{"compound": "Sn₄Cu", "space_group": "Ccce", "method": "revPBE", "density of states N(E) averaged over approximately EF ± 0.2 eV [states/eV per atom]": 0.425}
{"compound": "ZrBaTe₆", "space_group": "Amm2", "system": "freestanding sheet, 2 ML", "method": "LDA", "remark": "doubtful", "vacuum work function [eV]": 4.7}
{"compound": "body-centered cubic K", "method": "GGA-PBEsol", "density of states N(E) averaged over approximately EF ± 0.4 eV [states/eV per atom]": 0.759, "arithmetic mean of the Voigt and Reuss shear moduli [GPa]": 1.30, "E_VRH [GPa]": 3.49, "second-order elastic constant C11 [GPa]": 4.19, "second-order elastic constant C12 [GPa]": 3.48, "second-order elastic constant C44 [GPa]": 2.86, "experimental value": "shear modulus = 0.9 GPa (Voigt-Reuss-Hill average of measured elastic constants), Young's modulus = 3.4 GPa, C11 = 4.16 GPa (6 K), C12 = 3.1 GPa (300 K), C44 = 1.9 GPa (300 K)"}
{"compound": "Ga2NP", "space_group": "P3m1", "system": "(11-20) surface, 3.6 Å film", "method": "GGA-PBE", "γ_surf [J/m^2]": 0.2}
{"compound": "InCu₂ScO₄", "space_group": "C2/m", "method": "PBEsol+U", "computed direct band gap [eV]": 1.467}
{"compound": "SrHfRu2Ge2", "space_group": "Pmn21", "method": "PET-OMat-S (machine-learned potential)", "remark": "without LO-TO splitting", "highest phonon wavenumber at q = 0 (without LO–TO splitting) [cm⁻¹]": 244}
{"compound": "ordered TiGe₀.₅Si₁.₅(100) slab", "space_group": "C2", "system": "8.4 Å slab", "method": "SevenNet-0 (machine-learned potential)", "γ_surf [J/m^2]": 1.1}
{"compound": "CuCo(11-20) slab", "space_group": "P-6m2", "system": "4.9 Å slab", "method": "GGA-PBEsol", "density of states N(E) averaged over approximately EF ± 0.2 eV [states/eV per atom]": 1.118, "highest spin magnetic moment among all atomic sites [μB]": 1.863}
{"compound": "SnSi₅", "space_group": "Imm2", "method": "HSE", "computed bandgap energy [eV]": 0.9}
{"compound": "TiSi₂", "system": "thin (001)-oriented layer, with a thickness of about 8 Å", "method": "GGA-PBE", "density of states N(E) averaged over approximately EF ± 0.2 eV [states/eV per atom]": 0.747}
{"compound": "Sn₂Ge₂SeTe₃", "space_group": "Pm", "method": "rev-vdW-DF2", "ΔEf [eV/atom]": -0.2}
{"compound": "PtSnS₂Se₂", "space_group": "P2/m", "system": "freestanding sheet, 2 ML", "method": "r2SCAN+D3(BJ)", "remark": "doubtful", "reciprocal of the direction-averaged inverse hole effective mass [m_e]": 0.879}
{"compound": "rutile SnO2", "space_group": "P42/mnm", "system": "(001) surface, 4.8 Å film", "method": "PBE0@PBE", "computed direct band gap [eV]": 2.992, "experimental value": "bulk SnO2 (rutile, P42/mnm): band gap = 3.54 eV (298 K, direct)"}
{"compound": "OsSbS", "space_group": "P2₁/c", "method": "GGA-PBEsol", "minimum nearest-neighbour distance [Å]": 2.323}
{"compound": "MnP-type NiSi(100) slab", "space_group": "Pnma", "system": "10.2 Å slab", "method": "LDA", "remark": "doubtful: it includes the strain energy of another functional's geometry", "γ_surf [J/m^2]": 2.7}
{"compound": "B1 CaSe", "system": "neutral Se self-interstitial, calculated in a cell of 32 atoms", "method": "GGA-PBEsol", "maximum displacement of a host atom from its unrelaxed position [Å]": 0.691}
{"compound": "NiPtGeSi(100) slab", "space_group": "Pmn2₁", "system": "7.1 Å slab", "method": "GGA-PBE", "γ_surf [J/m^2]": 1.4}
{"compound": "ZnCu₅S₄Te₂", "space_group": "P3m1", "system": "Bi at the Te position (5-fold site), site fraction 1/6", "method": "PET-MAD-S 1.6 (machine-learned potential)", "ΔE_sub [eV]": 0.6}
{"compound": "thortveitite (Sc₂Si₂O₇)", "space_group": "C2/m", "system": "(110) surface, 15.1 Å slab", "method": "AM05", "VBM depth below vacuum [eV]": 7.0}
{"compound": "Zn₃Cd₃TeS₂Se₃", "space_group": "P31m", "system": "neutral Te on the Se site, 36-atom supercell, elemental reference states", "method": "vdW-DF-C09", "remark": "doubtful: it includes the strain energy of another functional's geometry", "energy of formation [eV]": 0.4}
{"compound": "Ta₂NbV₂C₅", "space_group": "Immm", "method": "revPBE", "density of states N(E) averaged over approximately EF ± 0.2 eV [states/eV per atom]": 0.440}
{"compound": "rock salt SrTe(110) slab", "space_group": "Fm-3m", "system": "9.5 Å slab", "method": "WC", "VBM depth below vacuum [eV]": 4.0}
{"compound": "Ti₃TaSi₄", "space_group": "Pmmm", "system": "As at the Si position (site 2 of 2), 25% As substitution", "method": "GGA-PBEsol", "density of states N(E) averaged over approximately EF ± 0.4 eV [states/eV per atom]": 0.556}
{"compound": "GaIn₂PAs₂", "space_group": "Cm", "system": "neutral vacant In site (next to 3 As and 1 P), 36-atom supercell, elemental reference states", "method": "GGA-PBEsol", "remark": "doubtful", "energy of formation [eV]": 3.3}
{"compound": "CoC2N2S2", "space_group": "C2/m", "method": "rVV10", "computed bandgap energy [eV]": 0.0, "experimental value": "band gap = 3.2 eV (powder, diffuse reflectance)"}
{"compound": "α-MgH₂(001) slab", "system": "4.5 Å slab", "method": "HSE", "VBM depth below vacuum [eV]": 5.7}
{"compound": "Ga₂InP₂As", "space_group": "Imm2", "system": "Si at the As position, site fraction 1/5", "method": "PBE+D3(BJ)", "computed largest eigenvalue gap in the neighborhood of the Fermi level [eV]": 0.655, "computed energy gap between occupied and unoccupied states [eV]": 0.000}
{"compound": "ordered GaTe₀.₅Se₀.₅", "space_group": "R3m", "system": "freestanding sheet, 3 ML", "method": "HSE06@PBE", "remark": "doubtful", "VBM depth below vacuum [eV]": 4.7}
{"compound": "hexagonal diamond Sn", "space_group": "P63/mmc", "system": "P substituting for Sn, 1 in 36", "method": "GGA-PBEsol", "cell parameter a [Å]": 4.596, "lattice constant c [Å]": 7.530, "average of the 4 shortest interatomic distances from the doping site [Å]": 2.655, "per-atom volume change ΔV/V0 [%]": -1.267}
{"compound": "Mo₄S₄SeTe₃", "space_group": "P3m1", "method": "PBE+D3(BJ)", "cell parameter a [Å]": 3.289, "lattice constant c [Å]": 25.57}
{"compound": "ordered MnSb₀.₂₅As₀.₇₅", "space_group": "P-6m2", "method": "PW91", "remark": "doubtful: it includes the strain energy of another functional's geometry", "excess enthalpy over a mechanical mixture of P63/mmc MnSb and P63/mmc MnAs [meV atom⁻¹]": 24.88}
{"compound": "rhombohedral Sb", "space_group": "R-3m", "method": "PET-OMAD-S (machine-learned potential)", "atomic volume [Å3/atom]": 30, "experimental value": "volume = 29.96 Å³/atom (4 K, diffraction)"}